Calculated properties

TaPb2YO6 (space group Amm2), +4.5% [010] uniaxial strain by PBE0 -> computed band gap 4.58 eV
Nb2O5 (space group Pmmn), biaxial ε∥ = -1%, (010) plane by PET-OMat-S (machine-learned potential) -> volume 14.5 Å³/atom; vs expt.: unstrained Nb2O5 (C2/c): volume 11.91 Å³/atom (diffraction)